DFT results

[AM05] monoclinic ordered Sn0.25Ge0.125Si0.625 in Cm, neutral vacancy on the Sn sublattice (site 3 of 4), 48-atom cell (remark: doubtful): net spin magnetic moment per cell = 0.253 μ_B, maximum spin magnetic moment on a single atom = 0.050 μ_B
[PBEsol] GeSb2SeTe3, sheet (remark: doubtful): E_vac − E_VBM = 4.40 eV
[MACE-MPA-0 (machine-learned potential)] monoclinic Ni3In2Bi2 in C2/m: arithmetic mean of the Voigt and Reuss shear moduli = 26.60 GPa, Young's modulus (Voigt–Reuss–Hill average) = 69.85 GPa
[PBEsol] trigonal carborundum in P3m1, N-for-C substitution (site 4 of 5), 1 in 20: calculated width of the largest electronic gap close to EF = 1.251 eV, calculated gap between the highest occupied and lowest unoccupied levels = 0.000 eV; vs measured: undoped SiC (2H, P63mc): band gap 3.2 eV
[AM05] Ga3NPAs in P3m1: density of states within about 0.4 eV of the Fermi energy = 0.080 states/eV per atom
[HSE06] Sn3SSe5, Bi-for-Se substitution (site 3 of 5) in a sheet, 1 in 15 (remark: doubtful): EA = 5.31 eV
[PBE] rhombohedral K2LiAlH6 in R-3m, Na-for-Li substitution, 1 in 4: calculated gap between the highest occupied and lowest unoccupied levels = 2.494 eV
[PBEsol] monoclinic ordered Hf1.5Zr0.5CN in Pm, neutral vacancy on the Zr sublattice, 32-atom cell: average outward relaxation of the first-neighbor shell around the defect = 0.078 Å, max. displacement of host atoms = 0.106 Å
[r2SCAN] Mn2NiPtCl8, ultrathin sheet (remark: not the ground state): maximum spin magnetic moment on a single atom = 4.347 μ_B
[PBE] monoclinic Au9HgSn2 in C2, (1 0 0) facet, 13.2 Å film: surface energy per unit area = 0.42 J/m2
[PBE] wolfram, thin film exposing the (111) face, about 7 Å thick, with Nb for the outermost W: electron work function = 3.42 eV
[HSE06@PBE] Ba2YNbO6 in Fm-3m, (110) surface, 5.9 Å film: calculated smallest direct gap = 3.726 eV; vs measured: bulk Ba2YNbO6 (Fm-3m): band gap 3.8 eV (powder, diffuse reflectance)
[rev-vdW-DF2] trigonal Sc2Ge2S5 in P-3m1: electron effective mass m* = 0.38 m_e
[PBE] trigonal BeAl2Ni3 in P-3m1: Drude ħω_p (c-axis component) = 7.114 eV, orientation-averaged ρλ product = 6.752 10⁻¹⁶ Ω m², basal-plane resistivity scaling figure of merit (ρ0λ) = 6.795 10⁻¹⁶ Ω m², out-of-plane (c-axis) ρλ product = 6.667 10⁻¹⁶ Ω m², formation energy referenced to the Pm-3m phases of BeNi and AlNi = 49.56 meV atom⁻¹, νH = 0.339
[PBEsol] trigonal ordered Si0.5Ge0.5 in P3m1, neutral Ge interstitial, 32-atom cell: max. displacement of host atoms = 0.215 Å
[EAM (force field)] fcc cobalt metal, (1 1 0) facet, 6.2 Å film: surface energy per unit area = 2.68 J/m2; vs measured: Co (Fm-3m): mean surface energy 1.95 J/m² (solid at melting point)